DFT results

We ran PET-MAD-S 1.6 (machine-learned potential) on Ga$_4$Al$_2$P$_5$Sb (space group Pm) (in the unit cell of Ga$_4$Al$_2$As$_5$Sb) (remark: without LO-TO splitting) and found that its maximum zone-center phonon frequency (no LO-TO splitting) is 395 cm^-1. When PbCdI4 (space group R-3m) is calculated with r2SCAN+rVV10 (remark: without LO-TO splitting), the maximum zone-center phonon frequency (no LO-TO splitting) is 139 cm^-1. When In$_4$N$_3$P (space group P$\bar{4}$3m) is calculated with PET-OMAD-S (machine-learned potential) (remark: without LO-TO splitting), the maximum zone-center phonon frequency (no LO-TO splitting) is 490 cm^-1. When CsCl-type TaMo is calculated with MS2 (remark: without LO-TO splitting), the maximum zone-center phonon frequency (no LO-TO splitting) is 232 cm^-1. When InGaS$_2$ (indium gallium sulfide) (space group P$\bar{3}$m1) (in the unit cell of InGaSe$_2$) is calculated with r2SCAN+rVV10 (remark: without LO-TO splitting), the maximum zone-center phonon frequency (no LO-TO splitting) is 300 cm^-1. When brucite-type H$_2$CdO$_2$ is calculated with DFT-LDA (remark: without LO-TO splitting), the maximum zone-center phonon frequency (no LO-TO splitting) is 3501 cm^-1. In the lab, H2CdO2 (P-3m1) shows a highest zone-centre phonon of 3607 cm⁻¹ (powder, infrared absorption). When Mg2Au3Zn (space group R-3m) is calculated with MACE-MPA-0 (machine-learned potential) (remark: without LO-TO splitting), the maximum zone-center phonon frequency (no LO-TO splitting) is 251 cm^-1. When Sn$_2$SeTe (space group R$\bar{3}$m) (under 1.5 GPa pressure) is calculated with DFT (PBEsol) (remark: without LO-TO splitting), the maximum zone-center phonon frequency (no LO-TO splitting) is 132 cm^-1. We ran rigid-ion Morse (force field) on GeSi3O8 (space group Immm) (+4.5% shear strain between [010] and [100]) (remark: without LO-TO splitting) and found that its maximum zone-center phonon frequency (no LO-TO splitting) is 1040 cm^-1. We ran PBE+D3(BJ) on In$_4$TeSe$_2$S (space group P3m1) (remark: without LO-TO splitting) and found that its maximum zone-center phonon frequency (no LO-TO splitting) is 244 cm^-1. We ran PET-MAD-S 1.6 (machine-learned potential) on AlGa$_2$P$_2$As (space group Imm2) (remark: without LO-TO splitting) and found that its maximum zone-center phonon frequency (no LO-TO splitting) is 420 cm^-1. We ran DFT (PBE) on LiRuGa2 (space group Fm-3m) (remark: without LO-TO splitting) and found that its maximum zone-center phonon frequency (no LO-TO splitting) is 384 cm^-1. When La$_3$Sc$_3$Tl$_2$C$_2$ (lanthanum scandium thallium carbide) (space group P$\bar{4}$m2) is calculated with PET-OMat-S (machine-learned potential) (remark: without LO-TO splitting), the maximum zone-center phonon frequency (no LO-TO splitting) is 495 cm^-1. We ran DFT (PBEsol) on WNi intermetallic (space group P4/mmm) (under biaxial strain of -0.8% in the (001) plane) (remark: without LO-TO splitting) and found that its maximum zone-center phonon frequency (no LO-TO splitting) is 233 cm^-1. When RhCo (space group P-6m2) (+1.2% biaxial strain in the (10-10) plane) is calculated with DFT (PBEsol) (remark: without LO-TO splitting), the maximum zone-center phonon frequency (no LO-TO splitting) is 263 cm^-1. When HfLu intermetallic (space group P$\bar{6}$m2) is calculated with DFT (PBEsol) (remark: without LO-TO splitting), the maximum zone-center phonon frequency (no LO-TO splitting) is 123 cm^-1. We ran PET-OMat-S (machine-learned potential) on SiGe (space group P$\bar{6}$m2) (under uniaxial strain of -0.8% in the [11$\bar{2}$0] direction) (remark: without LO-TO splitting) and found that its maximum zone-center phonon frequency (no LO-TO splitting) is 479 cm^-1. In the lab, Si0.5Ge0.5 (diamond-type random alloy, Fd-3m) shows a highest zone-centre phonon of 490 cm⁻¹ (film, 300 K, Raman scattering). When Cs2NaBiF6 (space group P4/mmm) is calculated with DFT (PBEsol) (remark: without LO-TO splitting), the maximum zone-center phonon frequency (no LO-TO splitting) is 421 cm^-1. We ran PET-OMat-S (machine-learned potential) on ZrTaSiGe (space group Pmn21) (remark: without LO-TO splitting) and found that its maximum zone-center phonon frequency (no LO-TO splitting) is 391 cm^-1. We ran MACE-MPA-0 (machine-learned potential) on C15 ZrV2 (space group Fd-3m) (-1.2% biaxial strain in the (001) plane) (remark: without LO-TO splitting) and found that its maximum zone-center phonon frequency (no LO-TO splitting) is 147 cm^-1. When WMoSe4 (space group P-6m2) (+3% biaxial strain in the (0001) plane) is calculated with PET-OMat-S+D3(BJ) (machine-learned potential) (remark: without LO-TO splitting), the maximum zone-center phonon frequency (no LO-TO splitting) is 337 cm^-1. When tritin tetranitride (space group I$\bar{4}$3d) is calculated with PET-OMAD-S+D3(BJ) (machine-learned potential) (remark: without LO-TO splitting), the maximum zone-center phonon frequency (no LO-TO splitting) is 703 cm^-1. When lead zirconate titanate 50/50 (space group P4/mmm) (in the unit cell of Ba$_2$ZrTiO$_6$) is calculated with MACE-MPA-0 (machine-learned potential) (remark: without LO-TO splitting), the maximum zone-center phonon frequency (no LO-TO splitting) is 700 cm^-1. When Cd$_2$SnS$_3$ (cadmium tin sulfide) (space group P$\bar{3}$m1) is calculated with r2SCAN meta-GGA (remark: without LO-TO splitting), the maximum zone-center phonon frequency (no LO-TO splitting) is 261 cm^-1.